Computed values

beta-FeB in Pnma, +0.8% biaxial strain in the (001) plane
functional: PBEsol
lattice constant a: 5.400 Å
lattice constant b: 2.962 Å
lattice constant c: 3.945 Å
density: 7.016 g/cm³
mean distance to the nearest neighbour: 1.958 Å
shortest distance from B to its first shell of neighbours: 1.797 Å
measured: FeB (Pnma): a = 5.51, b = 2.95, c = 4.06 Å (powder, room-temperature XRD, on the paper's own axes); unstrained FeB (Pnma): density = 6.75 g/cm³

RuCo4Si10 in No. 139
functional: PBE
lattice constant a: 3.777 Å
lattice constant c: 27.88 Å
density: 5.157 g/cm³
mean distance to the nearest neighbour: 2.325 Å

SnGeO4 in No. 164
functional: rVV10
lattice constant a: 3.114 Å
lattice constant c: 8.991 Å
density: 5.617 g/cm³
mean distance to the nearest neighbour: 2.060 Å
shortest distance from Sn to its first shell of neighbours: 2.098 Å
longest distance from Sn to its first shell of neighbours: 2.098 Å

Pb2ZrTiO6 (PZT 50/50) in No. 225
functional: PBE
lattice constant a: 8.148 Å
density: 7.975 g/cm³
mean distance to the nearest neighbour: 2.170 Å